Simulation summary

When a neutral As-on-In antisite (site 1 of 3) in In₆N₅As (P31m) (36-atom cell, from the pure elements) is calculated with MS-B86bl (remark: doubtful: it includes the strain energy of another functional's geometry), the formation energy E_f is 2.0 eV. We ran WC on the (010) surface of InAl2Sb3 (Cc) (20.0 Å film) and found that its ionisation energy is 4.6 eV. We ran r2SCAN+rVV10 on MnPd₂O₆ (P3̄1m) and found that its orientationally averaged effective hole mass (harmonic average) is 3.043 m₀ and its largest local spin magnetic moment μ_spin is 2.683 μB. When CsLiCdSe₂ (I4̄m2) is calculated with DFT-PBEsol, the a-axis length is 4.349 Å, the c is 14.57 Å, the density is 4.943 g/cm^3, the mean nearest-neighbour (NN) spacing is 2.872 Å and the mean separation ⟨d⟩ between cadmium and its 4 closest neighbors is 2.656 Å. When the (11-20) surface of BaCdOPo (P63mc) (4.5 Å film) is calculated with DFT-PBEsol, the conduction band minimum below the vacuum level is 2.5 eV. We ran DFT (LDA) on the (010) face of ordered Zr₀.₆Ti₀.₄N (Immm) (4.4 Å film) and found that its work function Φ is 3.1 eV. We ran rVV10 on a sheet of Ca2MnI6 (P-31m) (2 layers) and found that its ionisation energy is 6.0 eV. When the (110) face of W₂Rh₃Zn (P4/mmm) (5.9 Å film) is calculated with HSEsol, the work function Φ is 4.8 eV. We ran DFT (r2SCAN) on the (001) face of HfPdAu₂ (Pmmn) (5.0 Å film) and found that its mean nearest-neighbour (NN) spacing is 2.765 Å, its film thickness t from the outermost nuclear positions is 3.204 Å and its minimum nearest-neighbour distance is 2.736 Å. We ran DFT-PBEsol on a H substitutional on O (site 2 of 2) in ScInO₃ (R3) (1 in 24) and found that its total magnetic moment per cell is 1 μB and its largest local spin magnetic moment μ_spin is 0.154 μB. We ran PET-OMAD-S (machine-learned potential) on a W substitutional on Hf in dihafnium silicide (I4/mcm) (1 in 16) and found that its substitutional energy is 0.9 eV. When a neutral missing Nb atom in NbIrNi₄ (F4̄3m) (24-atom cell, from the pure elements) is calculated with hybrid DFT (HSE06) (remark: doubtful: it includes the strain energy of another functional's geometry), the formation energy E_f is 3.0 eV. When MnVSb₂O₈ (Cmmm) is calculated with DFT-PBEsol (remark: without LO-TO splitting), the top zone-centre optical mode is 606 cm⁻¹. We ran BLYP on a Nb substitutional on W in TiV₄W (F4̄3m) (1 in 4) and found that its density of states within about 0.4 eV of the Fermi energy is 1.371 states/eV per atom. We ran r2SCAN+rVV10 on AgCrTe₂ (R3̄m) and found that its formation energy per atom is -0.2 eV/atom. When the (112̄0) face of CaMgAu₂ (R3̄m) (11.6 Å film) is calculated with hybrid DFT (HSE06), the density of states within about 0.2 eV of the Fermi energy is 0.324 states/eV per atom. We ran optB88-vdW on the (11-20) surface of Sr2AuN (R3m) (5.7 Å film) and found that its work function Φ is 2.1 eV. When Ca₂MgO₃ (P3̄m1) is calculated with DFT (LDA), the average electron effective mass is 0.65 m₀. We ran hybrid DFT (HSE06) on the (010) face of PtAg (Pmmn) (9.4 Å film) and found that its calculated energy band gap is 0.0 eV. We ran DFT-PBEsol on CaMnIn4S8 (R3m) (remark: not the ground state) and found that its density of states within about 0.4 eV of the Fermi energy is 0.141 states/eV per atom, its spin polarisation of the electronic states near the Fermi level is 71.09 % and its largest local spin magnetic moment μ_spin is 4.178 μB. When the (112̄0) face of CsPdO₆I (P312) (10.3 Å film) is calculated with DFT (r2SCAN), the ionisation energy is 6.2 eV. When a Hg substitutional on Cu in Rb₂Cu₂TiS₄ (P4₂/mcm) (1 in 8) is calculated with DFT (LDA), the calculated widest band gap in the vicinity of the Fermi level is 1.109 eV and the calculated occupied-unoccupied gap is 0.000 eV. Experimentally, undoped Rb2Cu2TiS4 (P42/mcm) has an optical gap of 2.19 eV (at an unstated temperature, from optical measurements). When Sc₃CrS₆ (R3̄) is calculated with r2SCAN+rVV10, the formation energy per atom is -2.0 eV/atom. We ran DFT (r2SCAN) on YSc₂AlN₄ (R3̄m) and found that its a-axis length is 3.187 Å and its c is 31.09 Å.